Relaxed structures from a DFT study of Sc on In's site in InN (P63mc)

They can include metastable forms and reference structures, such as a clean host or a free molecule. Learned potentials proposed many of the starting structures, and made any amorphous part.

A periodic cell (In35N36Sc), relaxed in r2SCAN:
72
Lattice="10.6423 0 0 5.3212 9.2165 0 0 0 11.4437" pbc="T T T"
N 10.633 2.048 2.076
N 3.54 2.049 2.153
N 7.086 2.049 2.153
N 5.314 5.121 2.155
N 8.863 5.121 2.151
N 12.409 5.121 2.153
N 7.089 8.193 2.151
N 10.635 8.193 2.155
N 14.181 8.193 2.152
In 1.754 1.032 2.827
In 5.312 1.025 2.844
In 8.87 1.03 2.83
In 3.54 4.097 2.843
In 7.088 4.098 2.842
In 10.635 4.083 2.83
In 5.314 7.171 2.841
In 8.86 7.168 2.843
In 12.408 7.168 2.843
N 1.768 1.032 5
N 5.32 1.03 5.016
N 8.871 1.032 5.003
N 3.547 4.102 5.015
N 7.096 4.102 5.014
N 10.642 4.096 5.003
N 5.321 7.176 5.013
N 8.868 7.173 5.016
N 12.416 7.173 5.015
In 3.542 2.053 5.701
In 7.097 2.054 5.702
In 10.642 2.053 5.708
In 5.322 5.128 5.701
In 8.873 5.123 5.703
In 12.412 5.124 5.702
In 7.095 8.204 5.701
In 10.642 8.198 5.703
In 14.189 8.203 5.702
N 3.537 2.047 7.874
N 7.088 2.047 7.875
N 10.633 2.045 7.875
N 5.314 5.121 7.872
N 8.865 5.117 7.877
N 12.405 5.119 7.875
N 7.088 8.196 7.875
N 10.634 8.193 7.874
N 14.18 8.194 7.875
In 1.765 1.025 8.577
In 5.312 1.025 8.562
In 8.858 1.023 8.575
In 3.54 4.098 8.563
In 7.086 4.097 8.565
In 10.636 4.092 8.576
In 5.313 7.169 8.563
In 8.861 7.168 8.562
In 12.406 7.168 8.564
N 5.317 1.031 10.735
N 3.549 4.105 10.733
N 7.095 4.103 10.735
N 5.321 7.175 10.734
N 8.868 7.174 10.734
N 12.415 7.171 10.736
N 8.896 1.048 10.757
N 1.739 1.055 10.755
N 10.646 4.057 10.755
Sc 10.635 2.048 11.41
In 3.54 2.057 11.425
In 7.096 2.053 11.425
In 5.322 5.129 11.427
In 8.875 5.124 11.424
In 12.411 5.12 11.425
In 7.095 8.203 11.424
In 10.642 8.199 11.428
In 14.188 8.202 11.425

A periodic cell (In35N36Sc, charge +2), relaxed in r2SCAN with forces of up to 0.65 eV/Å left:
72
Lattice="10.6423 0 0 5.3212 9.2165 0 0 0 11.4437" pbc="T T T"
In 3.425 2.142 0.176
In 6.96 8.255 0.177
N 1.294 1.314 0.439
N 11.063 1.801 1.66
N 7.217 2.015 2.124
N 8.952 5.032 2.124
N 5.389 5.077 2.12
N 12.502 5.108 2.123
N 14.242 8.115 2.121
N 10.687 8.166 2.134
N 3.673 2.038 2.309
N 7.162 8.089 2.313
In 8.982 0.932 2.721
In 10.77 4.035 2.716
In 7.15 4.062 2.836
In 12.444 7.148 2.839
In 5.447 0.975 2.864
In 3.624 4.111 2.873
In 5.346 7.088 2.871
In 8.972 7.084 2.862
In 1.973 0.908 2.981
N 8.935 1.015 4.909
N 10.684 4.046 4.908
N 5.383 0.991 5.019
N 3.587 4.112 5.026
N 7.119 4.086 5.002
N 5.334 7.133 5.024
N 8.932 7.138 5.018
N 12.436 7.163 5.003
N 1.808 1.008 5.146
In 7.145 2.037 5.662
In 3.646 2.073 5.652
In 10.633 2.058 5.699
In 5.356 5.105 5.741
In 8.908 5.091 5.66
In 12.442 5.112 5.665
In 7.129 8.1 5.652
In 10.675 8.179 5.732
In 14.216 8.178 5.667
N 3.543 2.081 7.847
N 7.048 2.056 7.836
N 12.403 5.131 7.834
N 8.834 5.151 7.836
N 7.066 8.169 7.849
N 14.173 8.189 7.835
N 5.301 5.127 7.906
N 10.606 8.211 7.901
N 10.585 2.08 7.968
In 1.766 1.024 8.114
In 8.765 0.989 8.536
In 7.082 4.099 8.548
In 10.617 4.197 8.538
In 12.391 7.18 8.537
In 5.281 1.042 8.582
In 3.518 4.113 8.571
In 5.291 7.177 8.572
In 8.834 7.188 8.585
N 8.687 1.03 10.698
N 3.483 4.109 10.74
N 7.055 4.123 10.719
N 10.554 4.249 10.699
N 5.282 7.223 10.741
N 12.346 7.213 10.705
N 5.125 1.087 10.762
N 8.729 7.312 10.763
Sc 10.293 2.25 11.153
In 6.946 2.082 11.413
In 5.28 5.148 11.403
In 8.771 5.238 11.414
In 12.373 5.181 11.402
In 10.578 8.237 11.418
In 14.121 8.206 11.401

A periodic cell (In35N36Sc, charge +1, atomic moments summing to 0.6 μB), relaxed in r2SCAN with forces of up to 0.28 eV/Å left:
72
Lattice="10.6423 0 0 5.3212 9.2165 0 0 0 11.4437" pbc="T T T"
In 7.067 2.078 0.034
In 5.328 5.026 0.039
In 10.646 8.209 0.018
In 3.66 2.112 0.059
Sc 10.604 2.335 0.166
N 7.067 8.207 2.141
N 14.208 8.207 2.143
N 3.532 2.045 2.181
N 7.094 2.048 2.178
N 10.635 2.122 2.221
N 5.316 5.08 2.195
N 8.847 5.158 2.152
N 12.426 5.157 2.155
N 10.638 8.208 2.178
In 1.744 1.02 2.867
In 5.319 1.021 2.902
In 8.877 1.021 2.866
In 3.518 4.108 2.893
In 7.112 4.104 2.888
In 10.635 4.192 2.887
In 5.316 7.145 2.852
In 8.846 7.201 2.855
In 12.428 7.201 2.856
N 1.767 1.026 5.019
N 8.874 1.024 5.019
N 10.64 4.167 5.027
N 5.322 7.147 5.011
N 8.863 7.194 5.018
N 12.422 7.193 5.019
N 5.319 1.05 5.066
N 3.53 4.085 5.055
N 7.113 4.087 5.052
In 10.64 2.105 5.635
In 7.119 2.043 5.747
In 5.323 5.103 5.711
In 8.863 5.157 5.736
In 12.419 5.156 5.734
In 7.078 8.193 5.704
In 10.643 8.2 5.712
In 14.208 8.193 5.706
In 3.522 2.041 5.752
N 10.628 2.149 7.767
N 7.133 2.014 7.942
N 5.314 5.066 7.877
N 8.848 5.157 7.904
N 12.419 5.153 7.903
N 7.06 8.183 7.867
N 10.636 8.2 7.881
N 14.211 8.181 7.869
N 3.496 2.014 7.952
In 1.65 1.023 8.505
In 8.971 1.019 8.52
In 5.317 1.02 8.564
In 3.525 4.089 8.566
In 7.103 4.086 8.569
In 10.633 4.144 8.568
In 5.315 7.115 8.57
In 8.848 7.209 8.564
In 12.422 7.205 8.563
N 9.887 0.726 10.534
N 0.78 0.761 10.533
N 5.33 1.031 10.743
N 3.503 4.075 10.745
N 7.139 4.074 10.743
N 10.637 4.226 10.745
N 5.325 6.978 10.731
N 8.832 7.277 10.74
N 12.452 7.264 10.741
In 8.842 5.225 11.43
In 12.429 5.214 11.434
In 14.3 8.144 11.426
In 6.984 8.152 11.423

A periodic cell (In69N70Sc), relaxed in r2SCAN:
140
Lattice="10.6423 6.1444 -5.7219 3.5474 12.2887 5.7219 12.4161 -3.0722 5.7219" pbc="T T T"
N 8.869 5.121 -3.566
N 12.415 5.12 -3.568
N 10.64 8.193 -3.631
In 7.096 4.098 -2.873
In 10.642 4.095 -2.876
In 8.877 7.174 -2.885
In 12.405 7.174 -2.89
N 1.733 1.047 -0.683
N 7.097 4.097 -0.703
N 10.645 4.095 -0.704
N 14.192 4.095 -0.703
N 17.741 4.097 -0.702
N 8.874 7.17 -0.712
N 12.414 7.17 -0.716
N 15.964 7.168 -0.705
N 10.644 10.237 -0.713
N 14.191 10.24 -0.707
N 12.417 13.312 -0.704
In 3.536 2.043 -0.019
In 7.093 2.048 -0.014
In 10.645 2.047 -0.01
In 14.189 2.048 -0.01
In 5.32 5.12 -0.015
In 8.871 5.122 -0.017
In 12.418 5.123 -0.018
In 15.966 5.121 -0.012
In 19.521 5.115 -0.016
In 7.098 8.194 -0.017
In 10.644 8.193 -0.013
In 14.189 8.192 -0.019
In 17.738 8.192 -0.014
In 8.872 11.265 -0.017
In 12.416 11.264 -0.018
In 15.963 11.265 -0.015
In 14.189 14.339 -0.014
N 5.32 -1.026 2.158
N 3.545 2.047 2.153
N 7.093 2.046 2.157
N 10.644 2.047 2.162
N 14.186 2.047 2.161
N 17.737 2.048 2.159
N 1.772 5.119 2.154
N 5.321 5.12 2.156
N 8.869 5.12 2.155
N 12.415 5.122 2.154
N 15.963 5.119 2.159
N 19.511 5.12 2.156
N 7.095 8.192 2.155
N 10.642 8.191 2.158
N 14.188 8.191 2.153
N 17.734 8.193 2.157
N 21.284 8.191 2.155
N 8.87 11.263 2.155
N 12.415 11.264 2.154
N 15.962 11.264 2.157
N 19.511 11.263 2.159
N 10.642 14.337 2.16
N 14.189 14.335 2.158
N 17.736 14.337 2.158
In 5.317 1.023 2.846
In 8.867 1.023 2.848
In 15.962 1.024 2.848
In 3.547 4.096 2.844
In 7.094 4.095 2.846
In 10.643 4.096 2.847
In 14.188 4.096 2.847
In 17.738 4.096 2.849
In 5.32 7.169 2.846
In 8.868 7.168 2.849
In 12.416 7.168 2.849
In 15.962 7.168 2.848
In 19.508 7.169 2.845
In 23.058 7.158 2.836
In 7.094 10.24 2.846
In 10.643 10.24 2.848
In 14.189 10.239 2.847
In 17.736 10.24 2.849
In 21.284 10.238 2.848
In 8.867 13.311 2.847
In 12.416 13.311 2.849
In 15.963 13.312 2.849
In 19.509 13.312 2.85
In 17.734 16.386 2.848
In 12.416 1.024 2.863
N 10.681 -2.027 5.038
N 8.87 1.022 5.018
N 12.416 0.979 5.039
N 15.963 1.023 5.018
N 7.095 4.095 5.017
N 10.643 4.092 5.018
N 14.189 4.092 5.018
N 17.739 4.096 5.019
N 5.321 7.168 5.017
N 8.868 7.167 5.02
N 12.417 7.168 5.02
N 15.964 7.168 5.02
N 19.512 7.17 5.017
N 3.547 10.241 5.018
N 7.092 10.241 5.018
N 10.643 10.24 5.02
N 14.192 10.241 5.018
N 17.737 10.241 5.02
N 21.287 10.242 5.019
N 8.865 13.313 5.018
N 12.417 13.312 5.021
N 15.965 13.311 5.02
N 19.513 13.313 5.021
N 23.062 13.315 5.021
Sc 12.414 -1.023 5.701
In 10.649 2.042 5.705
In 14.181 2.042 5.704
In 8.868 5.118 5.709
In 12.415 5.119 5.709
In 15.963 5.118 5.707
In 7.093 8.193 5.708
In 10.642 8.192 5.711
In 14.19 8.194 5.711
In 17.738 8.194 5.711
In 5.32 11.274 5.703
In 8.867 11.265 5.709
In 12.418 11.264 5.711
In 15.964 11.264 5.717
In 19.511 11.264 5.712
In 23.061 11.266 5.71
In 21.287 14.338 5.71
In 24.833 14.347 5.706
N 12.415 5.12 7.88
N 15.961 5.119 7.878
N 10.64 8.191 7.882
N 14.187 8.193 7.882
N 17.735 8.193 7.883
N 12.416 11.261 7.883
N 15.962 11.263 7.888
N 19.507 11.262 7.883
In 14.187 4.093 8.569
In 12.414 7.167 8.572
In 15.961 7.167 8.569
In 10.641 10.24 8.571
In 14.187 10.238 8.584
In 17.737 10.238 8.585

A periodic cell (In35N36Sc), relaxed in HSE06:
72
Lattice="10.6423 0 0 5.3212 9.2165 0 0 0 11.4437" pbc="T T T"
N 10.633 2.048 2.076
N 3.54 2.049 2.153
N 7.086 2.049 2.153
N 5.314 5.121 2.155
N 8.863 5.121 2.151
N 12.409 5.121 2.153
N 7.089 8.193 2.151
N 10.635 8.193 2.155
N 14.181 8.193 2.152
In 1.754 1.032 2.827
In 5.312 1.025 2.844
In 8.87 1.03 2.83
In 3.54 4.097 2.843
In 7.088 4.098 2.842
In 10.635 4.083 2.83
In 5.314 7.171 2.841
In 8.86 7.168 2.843
In 12.408 7.168 2.843
N 1.768 1.032 5
N 5.32 1.03 5.016
N 8.871 1.032 5.003
N 3.547 4.102 5.015
N 7.096 4.102 5.014
N 10.642 4.096 5.003
N 5.321 7.176 5.013
N 8.868 7.173 5.016
N 12.416 7.173 5.015
In 3.542 2.053 5.701
In 7.097 2.054 5.702
In 10.642 2.053 5.708
In 5.322 5.128 5.701
In 8.873 5.123 5.703
In 12.412 5.124 5.702
In 7.095 8.204 5.701
In 10.642 8.198 5.703
In 14.189 8.203 5.702
N 3.537 2.047 7.874
N 7.088 2.047 7.875
N 10.633 2.045 7.875
N 5.314 5.121 7.872
N 8.865 5.117 7.877
N 12.405 5.119 7.875
N 7.088 8.196 7.875
N 10.634 8.193 7.874
N 14.18 8.194 7.875
In 1.765 1.025 8.577
In 5.312 1.025 8.562
In 8.858 1.023 8.575
In 3.54 4.098 8.563
In 7.086 4.097 8.565
In 10.636 4.092 8.576
In 5.313 7.169 8.563
In 8.861 7.168 8.562
In 12.406 7.168 8.564
N 5.317 1.031 10.735
N 3.549 4.105 10.733
N 7.095 4.103 10.735
N 5.321 7.175 10.734
N 8.868 7.174 10.734
N 12.415 7.171 10.736
N 8.896 1.048 10.757
N 1.739 1.055 10.755
N 10.646 4.057 10.755
Sc 10.635 2.048 11.41
In 3.54 2.057 11.425
In 7.096 2.053 11.425
In 5.322 5.129 11.427
In 8.875 5.124 11.424
In 12.411 5.12 11.425
In 7.095 8.203 11.424
In 10.642 8.199 11.428
In 14.188 8.202 11.425

A periodic cell (In35N36Sc, charge +2), relaxed in HSE06 with forces of up to 0.39 eV/Å left:
72
Lattice="10.6423 0 0 5.3212 9.2165 0 0 0 11.4437" pbc="T T T"
In 3.443 2.143 0.182
In 6.969 8.239 0.181
N 1.314 1.302 0.438
N 11.075 1.793 1.673
N 7.21 2.019 2.115
N 8.948 5.034 2.112
N 5.38 5.083 2.131
N 12.497 5.109 2.116
N 14.237 8.12 2.114
N 10.681 8.168 2.142
N 3.672 2.041 2.308
N 7.159 8.087 2.311
In 8.931 0.914 2.748
In 10.764 4.085 2.742
In 7.147 4.064 2.83
In 12.444 7.148 2.833
In 5.441 0.983 2.864
In 3.617 4.111 2.878
In 5.341 7.096 2.876
In 8.962 7.083 2.862
In 1.966 0.912 2.955
N 8.92 1.013 4.92
N 10.679 4.062 4.919
N 5.384 0.996 5.018
N 3.581 4.116 5.028
N 7.119 4.087 4.997
N 5.326 7.137 5.026
N 8.929 7.135 5.016
N 12.434 7.162 4.998
N 1.81 1.006 5.127
In 3.647 2.077 5.646
In 7.125 8.098 5.645
In 7.135 2.045 5.679
In 10.628 2.061 5.657
In 5.353 5.107 5.738
In 8.897 5.094 5.678
In 12.441 5.119 5.684
In 10.672 8.181 5.73
In 14.208 8.177 5.685
N 3.542 2.077 7.842
N 7.047 2.057 7.849
N 12.403 5.133 7.848
N 8.834 5.152 7.849
N 7.066 8.174 7.843
N 14.171 8.191 7.849
N 10.586 2.079 7.919
N 5.299 5.128 7.902
N 10.607 8.209 7.897
In 1.755 1.03 8.057
In 8.779 0.999 8.53
In 10.615 4.182 8.53
In 12.388 7.182 8.549
In 5.278 1.037 8.585
In 3.52 4.11 8.575
In 7.078 4.102 8.554
In 5.294 7.178 8.575
In 8.834 7.194 8.587
N 8.719 1.038 10.691
N 3.491 4.103 10.744
N 7.055 4.123 10.723
N 10.562 4.22 10.69
N 5.292 7.221 10.745
N 12.353 7.209 10.715
N 5.136 1.08 10.766
N 8.736 7.304 10.765
Sc 10.318 2.237 11.21
In 6.965 2.073 11.396
In 5.283 5.147 11.411
In 8.788 5.226 11.396
In 12.374 5.168 11.391
In 10.582 8.233 11.422
In 14.132 8.211 11.39

A periodic cell (In35N36Sc, charge +1, net moment 1 μB), relaxed in HSE06 with forces of up to 0.16 eV/Å left:
72
Lattice="10.6423 0 0 5.3212 9.2165 0 0 0 11.4437" pbc="T T T"
In 7.099 2.072 0.046
In 5.326 5.064 0.027
In 10.645 8.214 0.017
In 3.769 2.194 0.119
Sc 10.594 2.281 0.133
N 7.067 8.207 2.135
N 14.2 8.213 2.141
N 3.525 2.054 2.195
N 7.066 2.061 2.196
N 10.627 2.111 2.196
N 5.303 5.096 2.187
N 8.842 5.153 2.155
N 12.414 5.155 2.16
N 10.631 8.216 2.175
In 1.729 1.02 2.861
In 5.315 1.016 2.924
In 8.86 1.033 2.856
In 3.513 4.127 2.907
In 7.095 4.115 2.894
In 10.625 4.172 2.88
In 5.308 7.16 2.859
In 8.848 7.196 2.852
In 12.418 7.202 2.854
N 1.77 1.028 5.014
N 8.864 1.03 5.011
N 10.637 4.159 5.021
N 5.316 7.155 5.014
N 8.865 7.189 5.016
N 12.415 7.192 5.019
N 5.314 1.044 5.078
N 3.53 4.095 5.061
N 7.101 4.098 5.055
In 10.636 2.098 5.632
In 3.523 2.048 5.748
In 7.112 2.052 5.743
In 5.319 5.114 5.726
In 8.86 5.152 5.735
In 12.412 5.155 5.734
In 7.082 8.189 5.696
In 10.639 8.197 5.725
In 14.196 8.198 5.702
N 10.637 2.136 7.764
N 3.499 2.013 7.947
N 7.138 2.012 7.937
N 5.312 5.07 7.89
N 8.851 5.145 7.903
N 12.415 5.149 7.903
N 7.066 8.17 7.854
N 10.635 8.199 7.897
N 14.205 8.182 7.861
In 1.66 1.008 8.481
In 8.979 1.017 8.521
In 5.321 1.023 8.562
In 3.521 4.085 8.562
In 7.102 4.081 8.578
In 10.634 4.133 8.567
In 5.311 7.126 8.568
In 8.848 7.196 8.569
In 12.425 7.202 8.569
N 0.852 0.744 10.515
N 9.962 0.697 10.494
N 3.493 4.088 10.747
N 10.637 4.192 10.746
N 5.312 7.001 10.727
N 8.84 7.256 10.747
N 12.453 7.264 10.749
N 5.322 1.045 10.751
N 7.115 4.077 10.752
In 8.847 5.194 11.432
In 12.405 5.212 11.439
In 6.989 8.13 11.416
In 14.299 8.174 11.42

A periodic cell (In35N36Sc), relaxed in DD-RSH-CAM with forces of up to 0.12 eV/Å left:
72
Lattice="10.6423 0 0 5.3212 9.2165 0 0 0 11.4437" pbc="T T T"
N 10.633 2.048 2.076
N 3.54 2.049 2.153
N 7.086 2.049 2.153
N 5.314 5.121 2.155
N 8.863 5.121 2.151
N 12.409 5.121 2.153
N 7.089 8.193 2.151
N 10.635 8.193 2.155
N 14.181 8.193 2.152
In 1.754 1.032 2.827
In 5.312 1.025 2.844
In 8.87 1.03 2.83
In 3.54 4.097 2.843
In 7.088 4.098 2.842
In 10.635 4.083 2.83
In 5.314 7.171 2.841
In 8.86 7.168 2.843
In 12.408 7.168 2.843
N 1.768 1.032 5
N 5.32 1.03 5.016
N 8.871 1.032 5.003
N 3.547 4.102 5.015
N 7.096 4.102 5.014
N 10.642 4.096 5.003
N 5.321 7.176 5.013
N 8.868 7.173 5.016
N 12.416 7.173 5.015
In 3.542 2.053 5.701
In 7.097 2.054 5.702
In 10.642 2.053 5.708
In 5.322 5.128 5.701
In 8.873 5.123 5.703
In 12.412 5.124 5.702
In 7.095 8.204 5.701
In 10.642 8.198 5.703
In 14.189 8.203 5.702
N 3.537 2.047 7.874
N 7.088 2.047 7.875
N 10.633 2.045 7.875
N 5.314 5.121 7.872
N 8.865 5.117 7.877
N 12.405 5.119 7.875
N 7.088 8.196 7.875
N 10.634 8.193 7.874
N 14.18 8.194 7.875
In 1.765 1.025 8.577
In 5.312 1.025 8.562
In 8.858 1.023 8.575
In 3.54 4.098 8.563
In 7.086 4.097 8.565
In 10.636 4.092 8.576
In 5.313 7.169 8.563
In 8.861 7.168 8.562
In 12.406 7.168 8.564
N 5.317 1.031 10.735
N 3.549 4.105 10.733
N 7.095 4.103 10.735
N 5.321 7.175 10.734
N 8.868 7.174 10.734
N 12.415 7.171 10.736
N 8.896 1.048 10.757
N 1.739 1.055 10.755
N 10.646 4.057 10.755
Sc 10.635 2.048 11.41
In 3.54 2.057 11.425
In 7.096 2.053 11.425
In 5.322 5.129 11.427
In 8.875 5.124 11.424
In 12.411 5.12 11.425
In 7.095 8.203 11.424
In 10.642 8.199 11.428
In 14.188 8.202 11.425

A periodic cell (In35N36Sc, charge +2), relaxed in DD-RSH-CAM with forces of up to 0.45 eV/Å left:
72
Lattice="10.6423 0 0 5.3212 9.2165 0 0 0 11.4437" pbc="T T T"
In 3.444 2.144 0.186
In 6.969 8.237 0.185
N 1.317 1.3 0.445
N 11.07 1.796 1.674
N 7.209 2.019 2.115
N 8.947 5.035 2.113
N 5.38 5.083 2.13
N 12.496 5.111 2.116
N 14.235 8.12 2.114
N 10.68 8.169 2.142
N 3.672 2.043 2.312
N 7.157 8.085 2.315
In 8.931 0.914 2.747
In 10.763 4.085 2.742
In 7.147 4.064 2.83
In 12.442 7.148 2.833
In 1.963 0.913 2.949
In 5.441 0.983 2.863
In 3.616 4.113 2.878
In 5.339 7.095 2.876
In 8.961 7.083 2.861
N 8.919 1.012 4.921
N 10.68 4.064 4.92
N 5.385 0.995 5.018
N 3.581 4.119 5.028
N 7.119 4.088 4.998
N 5.324 7.136 5.026
N 8.93 7.135 5.016
N 12.434 7.163 4.999
N 1.81 1.007 5.127
In 3.646 2.078 5.642
In 7.124 8.098 5.64
In 7.135 2.045 5.679
In 10.627 2.061 5.656
In 5.353 5.107 5.738
In 8.896 5.095 5.678
In 12.441 5.12 5.684
In 10.672 8.181 5.729
In 14.207 8.177 5.685
N 3.543 2.078 7.837
N 12.402 5.133 7.85
N 8.834 5.152 7.85
N 7.065 8.171 7.837
N 7.047 2.056 7.851
N 10.584 2.08 7.918
N 5.299 5.128 7.903
N 10.606 8.21 7.898
N 14.171 8.191 7.85
In 1.756 1.029 8.05
In 8.78 1 8.531
In 10.614 4.18 8.531
In 12.387 7.182 8.548
In 5.276 1.038 8.584
In 3.52 4.109 8.573
In 7.078 4.102 8.554
In 5.294 7.179 8.575
In 8.833 7.195 8.585
N 8.728 1.042 10.694
N 3.491 4.103 10.744
N 7.056 4.123 10.723
N 10.564 4.211 10.693
N 5.293 7.221 10.745
N 12.354 7.209 10.715
N 5.138 1.081 10.766
N 8.738 7.303 10.766
Sc 10.325 2.233 11.213
In 6.969 2.073 11.396
In 5.283 5.146 11.41
In 8.79 5.223 11.395
In 12.375 5.168 11.39
In 10.581 8.234 11.422
In 14.133 8.211 11.39

A periodic cell (In35N36Sc, charge +1, net moment 1 μB), relaxed in DD-RSH-CAM:
72
Lattice="10.6423 0 0 5.3212 9.2165 0 0 0 11.4437" pbc="T T T"
In 5.327 5.046 0.033
In 10.645 8.207 0.018
In 7.043 2.099 0.052
In 3.712 2.151 0.086
Sc 10.604 2.303 0.149
N 7.068 8.209 2.138
N 14.205 8.209 2.143
N 3.531 2.049 2.187
N 7.088 2.053 2.188
N 10.632 2.119 2.201
N 5.313 5.088 2.191
N 8.847 5.154 2.154
N 12.421 5.153 2.158
N 10.636 8.211 2.177
In 1.738 1.022 2.864
In 5.318 1.019 2.912
In 8.877 1.026 2.864
In 3.519 4.115 2.9
In 7.106 4.11 2.895
In 10.632 4.181 2.888
In 5.314 7.153 2.857
In 8.848 7.199 2.854
In 12.424 7.2 2.857
N 1.771 1.028 5.017
N 8.868 1.027 5.016
N 10.64 4.166 5.027
N 5.32 7.151 5.014
N 8.865 7.192 5.018
N 12.419 7.192 5.021
N 5.318 1.047 5.07
N 3.531 4.09 5.058
N 7.109 4.092 5.056
In 10.639 2.102 5.628
In 7.114 2.047 5.747
In 5.321 5.108 5.718
In 8.862 5.155 5.736
In 12.419 5.155 5.736
In 7.081 8.193 5.699
In 10.641 8.2 5.718
In 14.203 8.194 5.703
In 3.525 2.045 5.75
N 10.632 2.148 7.759
N 7.139 2.012 7.945
N 5.314 5.067 7.884
N 12.417 5.15 7.905
N 8.851 5.152 7.904
N 7.062 8.175 7.859
N 10.636 8.198 7.889
N 14.208 8.177 7.864
N 3.491 2.011 7.952
In 1.644 1.012 8.488
In 8.983 1.014 8.508
In 5.317 1.021 8.556
In 3.524 4.087 8.563
In 7.104 4.086 8.57
In 10.633 4.14 8.569
In 5.314 7.12 8.567
In 8.847 7.204 8.566
In 12.423 7.202 8.566
N 9.903 0.718 10.517
N 0.796 0.753 10.521
N 5.328 1.032 10.741
N 3.5 4.084 10.746
N 7.134 4.082 10.747
N 5.321 6.988 10.726
N 8.832 7.27 10.745
N 12.455 7.264 10.746
N 10.638 4.197 10.751
In 8.853 5.214 11.431
In 12.416 5.211 11.436
In 6.978 8.145 11.418
In 14.306 8.15 11.424
